Calculated properties

* rutile HfO2, (110) surface, d_slab = 10.1 Å: r²SCAN ionization energy 7.3 eV
* Hf2S2SeTe [P3m1], Sc substituting for Hf (3-fold site), 25% Sc: r2SCAN+D3(BJ) lattice constant a 3.708 Å, lattice constant c 12.60 Å, mean distance from the doped site to its 3 nearest neighbours 2.463 Å, change in volume per atom -0.314 %
* Ni6MnO8 [R-3m], neutral Ni monovacancy (V_{Ni}) (site 2 of 2), 30 atoms/cell: PBEsol+U largest spin moment on one atom 3.066 μB
* CoCuO4 [Cmmm], (100) surface, d_slab = 6.0 Å: revPBE calculated band gap 0.0 eV
* HfNbW2O8 [Pmmm]: GGA-PBE (remark: doubtful: it includes the strain energy of another functional's geometry) energy of mixing from HfNb3O8 and HfW3O8 in the Pmmm structure 14.06 meV/atom
* Ga5AlSb6 [C222]: PBE+D3(BJ) (remark: doubtful: it includes the strain energy of another functional's geometry) formation energy -0.1 eV per atom
* rutile CrO2: PET-OMat-S (machine-learned potential) volume 10 Å³ per atom; vs observed: volume = 9.50 Å³/atom (diffraction)
* In5GaSe4S2 [Cm], nanosheet, 1-layer slab: PBE+D3(BJ) cleavage energy 0.3 J/m²
* Ca3Ga8 [Immm]: revPBE density of states within about 0.4 eV of the Fermi level 0.340 states/eV per atom
* Li2TaNbO6 [R3], neutral Li monovacancy (V_{Li}) (site 1 of 2), 40 atoms/cell: GGA-PBEsol mean outward shift of the defect site's first shell of neighbours 0.103 Å, largest shift of a host atom 0.127 Å
* Al2PAs [P3m1], Te incorporated on the P sublattice (Te_{P}), biaxial ε∥ = +1.2% on (0001), doping level 1/9: GGA-PBE calculated widest gap near the Fermi level 1.694 eV, calculated gap between filled and empty levels 0.000 eV
* Mg2SnSiN4 [I-4], Ge incorporated on the Si sublattice (Ge_{Si}), site fraction 1/4: HSE06@PBE calculated widest gap near the Fermi level 3.137 eV, calculated gap between filled and empty levels 3.137 eV
* matlockite-type YOCl, (100) surface, d_slab = 5.9 Å: GGA-PBE ionization energy 6.7 eV
* Cd2ZnS2Se [I-4m2]: GGA-PBEsol formation energy -0.7 eV per atom
* Si-I, (110) surface, hydrogen-terminated film, 5.8 Å thick: revTPSS calculated band gap 1.5 eV; vs observed: bulk Si (diamond cubic, Fd-3m): band gap = 1.1 eV
* TaMoCN [P3m1], Sb substituting for Ta (site 3 of 3), 11.1% Sb: GGA-PBEsol density of states within about 0.4 eV of the Fermi level 0.339 states/eV per atom